Calculations on orthorhombic B4Co2V in Immm with HISS yield a volume of 7 Å3/atom. With PET-OMAD-S (machine-learned potential), we obtain for PtAu4Ag4 in I4/mmm a volume of 17 Å3/atom. With PET-OMAD-S (machine-learned potential), we obtain for rhombohedral BiSc2Se in R3m a volume of 23 Å3/atom. Measurements on ZrO2 (P21/c) find a volume of 11.73 Å³/atom (298 K, diffraction). Calculations on ZrO2 in Pbcn with GGA-PBEsol yield a volume of 12 Å3/atom. Calculations on Al5Ga3P4As4 in P1 with GGA-PBEsol yield a volume of 17 Å3/atom. In the lab, ScAlO3 (Pnma) shows a volume of 9.30 Å³/atom (293 K, diffraction). Calculations on ScAlO3 in Pm-3m with MACE-MPA-0 (machine-learned potential) yield a volume of 10 Å3/atom. With r2SCAN meta-GGA, we obtain for rhombohedral Co3Sn4 in R-3m a volume of 18 Å3/atom. With PET-OMat-S (machine-learned potential), we obtain for monoclinic BiCl6CuTl in C2 a volume of 32 Å3/atom. Calculations on GaGeTe3 in P-31m with r2SCAN+D3(BJ) yield a volume of 30 Å3/atom. With GGA-PBEsol, we obtain for monoclinic Al6Au3Hf2Ni2PtZr4 in Cm a volume of 17 Å3/atom. With PET-MAD-S 1.6 (machine-learned potential), we obtain for monoclinic Lu4Pd3PtSi4 in C2 a volume of 19 Å3/atom. Calculations on trigonal CGe5Si6 in P31m with PET-MAD-S 1.6 (machine-learned potential) yield a volume of 19 Å3/atom. Calculations on FeCoNi3 in I4mm with GGA-PBEsol yield a volume of 11 Å3/atom. With SevenNet-0 (machine-learned potential), we obtain for orthorhombic GeRu5Sc6 in Immm a volume of 17 Å3/atom. With r2SCAN+SOC, we obtain for Ba3Sr5Ca2Zn2 in Imm2 a volume of 47 Å3/atom. With GGA-PBEsol, we obtain for rhombohedral Be2Se5Zn3 in R3m a volume of 20 Å3/atom. Calculations on monoclinic Ag6Au2Mn in C2/m with r2SCAN+rVV10 yield a volume of 17 Å3/atom. Calculations on orthorhombic Ag3Co7 in Amm2 with GGA-PBEsol yield a volume of 12 Å3/atom. With GGA-PBEsol, we obtain for monoclinic ordered Cd0.8Hg0.2S0.4Te0.6 in Cm a volume of 30 Å3/atom. Calculations on monoclinic Mo2Nb2S10W in Cm with r2SCAN+D3(BJ)-ATM yield a volume of 19 Å3/atom. With SevenNet-0+D3(BJ) (machine-learned potential), we obtain for trigonal ordered K1.5Na0.5O in P-3m1 (remark: doubtful: it relaxed to a cell whose proportions differ from the given one's by over 8%) a volume of 28 Å3/atom. Calculations on cubic Os3RuSi2Ti2 in Pn-3m with r2SCAN meta-GGA yield a volume of 13 Å3/atom. Calculations on cubic C4MoTa3 in Pm-3m with r2SCAN meta-GGA yield a volume of 11 Å3/atom. Calculations on Ta6C5N in Amm2 with GGA-PBEsol yield a volume of 12 Å3/atom.